With r2SCAN, we obtain for LaThNi4 (Cmmm) an enthalpy of formation of -0.32 eV/atom. With PBE, we obtain for intermetallic Ca2Au2Pb (P4/mbm) a volume of 25.7 Å3/atom. In the lab, it shows a volume of 24.72 Å³/atom (293 K, diffraction). Calculations on Cs3Rh2I9 (P-3m1) with HSE06 yield a computed lowest direct bandgap of 1.24 eV. With r2SCAN, we obtain for strontium metatantalate (R32) a computed lowest direct bandgap of 2.68 eV. When SrTa2O6 (orthorhombic, Pnma) is measured, the band gap is 4.4 eV. Calculations on the actinium thorium carbide Ac3Th6C7 (P-3m1) with r2SCAN+rVV10 yield a mass density of 9.79 g/cm3, a ΔE vs. competing phases of 36 meV/atom, a cohesive energy (E_coh) of 6.79 eV/atom and a total DOS at the Fermi energy of 0.43 per eV per atom. Calculations on ReMn2Ir3 (P4/mmm) with r2SCAN yield a volume of 13.9 Å3/atom. With r2SCAN+rVV10, we obtain for the (111) surface plane of cubic zinc indium sulfide (Fd-3m) (same orientation, cut at a different position) (remark: may be polar) a surface energy per unit area of 0.93 J m-2. Calculations on SmPdAl (Pnma) with r2SCAN yield a volume of 20.5 Å3/atom.